First-principles data

trigonal In4NPAs2 in P3m1 (+3% equibiaxial strain in (10-10)) was studied in r2SCAN meta-GGA, where its N(E) within ~0.2 eV of E_F equals 0.092 states/eV per atom, its total energy per atom referenced to zero strain equals 15.75 meV atom⁻¹ and its average in-plane normal stress (+ tensile, − compressive) equals 3.393 GPa. Within HSE06 hybrid DFT, tetragonal CdAg2SiO4 in I-42m (at the lattice parameters of Ag2ZnSiO4) is found to have a calculated min. direct gap of 2.168 eV. γ-Ge3N4 in Fd-3m (at 5 GPa) was studied in DFT (PBEsol) (remark: without LO-TO splitting), where its highest-frequency Γ mode without LO–TO splitting equals 853 1/cm. Measurements on Ge3N4 (Fd-3m) at ambient pressure find a highest zone-centre phonon of 856 cm⁻¹ (powder, Raman spectroscopy). tetragonal In3Li in I4/mmm was studied in r²SCAN+rVV10, where its calculated E_g equals 0.0 eV. MgHgTe2 in Pmn21 was studied in TASK, where its harmonic mean of the directional hole effective masses equals 0.425 mₑ. Within HSE06 hybrid DFT, rhombohedral ordered Sn0.6Si0.2Ge0.2 in R3m is found to have a formation energy from the elements of 0.1 eV atom⁻¹. Within r2SCAN meta-GGA, tetragonal ordered GaP0.4As0.2Sb0.4 in I-4m2 (at the lattice parameters of In5P2AsSb2) (remark: without LO-TO splitting) is found to have a highest-frequency Γ mode without LO–TO splitting of 274 1/cm. orthorhombic AuAgLu2Sr2S6 in Amm2 was studied in PET-OMAD-S (machine-learned potential), where its incompressibility equals 55 GPa.